Simulation summary

hexagonal C3PbSi2 (space group P63mc, no. 186) was studied in r²SCAN, where its volume equals 12.8 Å^3/atom. Within PBE+D3(BJ), trigonal PtS4Sn (space group P-3m1, no. 164) is found to have a second-order elastic constant C33 of 30.76 GPa, a second-order elastic constant C44 of 16.81 GPa, a Poisson's ratio from the Hill-averaged bulk and shear moduli of 0.236 and a harmonic mean of the directional hole effective masses of 1.317 m₀. Within GGA-PBEsol, a 2D sheet of MoO2 is found to have a ⟨dNN⟩ of 2.020 Å, a vertical height h between the lowest and highest atoms of 2.434 Å, a length of lattice vector a of 2.793 Å and an O-site bond length averaged over the 3 nearest neighbours of 2.020 Å. Within PBE+D3(BJ), tetragonal AgBiO2 (space group P4mm, no. 99) (under an applied pressure of 3 GPa) is found to have a calculated minimum vertical band gap of 0.596 eV. Within LDA, hexagonal Br3ISr2 (space group P-6m2, no. 187) ((10-10) biaxial strain, ε = +0.75%) is found to have a harmonic mean of the directional hole effective masses of 2.529 m₀, a total energy per atom referenced to zero strain of 0.686 meV/atom and an average of the two in-plane principal stresses (tension taken as positive) of 0.352 GPa. Within PET-MAD-S 1.6 (machine-learned potential), orthorhombic AuCSr2 (space group Cmcm, no. 63) (remark: doubtful: it relaxed to a cell whose proportions differ from the given one's by over 8%) is found to have a ΔEf of 0.14 eV per atom. In the lab, unstrained Bi2Pd (I4/mmm) shows a = 3.362, c = 12.983 Å (diffraction). In the lab, unstrained Bi2Pd (β, I4/mmm) shows a density of 11.87 g/cm³ (X-ray density). Within PBE+D3(BJ), tetragonal Bi2Pd ([110] axis strained uniaxially by -2.4%) is found to have a length of lattice vector a of 3.350 Å, a cell parameter along the c axis of 12.81 Å, a ρ of 12.12 g/cc, a ⟨dNN⟩ of 2.934 Å, a shortest Bi–neighbor distance in the first coordination shell of 2.934 Å and a maximum first-shell Bi–neighbour separation r_max of 2.998 Å. tetragonal Ge2PbSi (space group P-4m2, no. 115) was studied in PET-OMat-S (machine-learned potential) (remark: without LO-TO splitting), where its highest Γ-point phonon frequency equals 332 1/cm. Within revPBE, tetragonal Al2Ru (space group I4/mmm, no. 139) is found to have a volume of 14.2 Å^3/atom. Within SevenNet-0 (machine-learned potential), orthorhombic BaBrSb (space group Fmmm, no. 69) (remark: without LO-TO splitting) is found to have a highest Γ-point phonon frequency of 192 1/cm. tetragonal HfO6Pb2Zr (space group P4/mmm, no. 123) (same cell size and shape as Ba2HfZrO6) was studied in HSE, where its calculated energy band gap equals 3.47 eV. Within SevenNet-0 (machine-learned potential), Cd3SSeTe (space group P3m1) is found to have a bulk elastic modulus of 40 GPa. trigonal AuCl3Cu2 (space group P3m1, no. 156) was studied in GGA-PBE (remark: doubtful: it includes the strain energy of another functional's geometry), where its ΔEf equals -0.22 eV per atom. Within PET-MAD-S 1.6 (machine-learned potential), CdZnSeTe (space group R3m) (+1.6% biaxial strain in the (0001) plane) (remark: without LO-TO splitting) is found to have a highest Γ-point phonon frequency of 200 1/cm. When unstrained SiO2 (P3121) is measured, the volume is 12.56 Å³/atom (diffraction). Within BKS (force field), SiO2 (space group C2) (-1% uniaxial strain along [010]) is found to have a volume of 17.6 Å^3/atom. tetragonal InN4Sc2Y (space group I4/mmm, no. 139) ([110] axis strained uniaxially by -2.4%) was studied in HSE, where its calculated minimum vertical band gap equals 1.682 eV.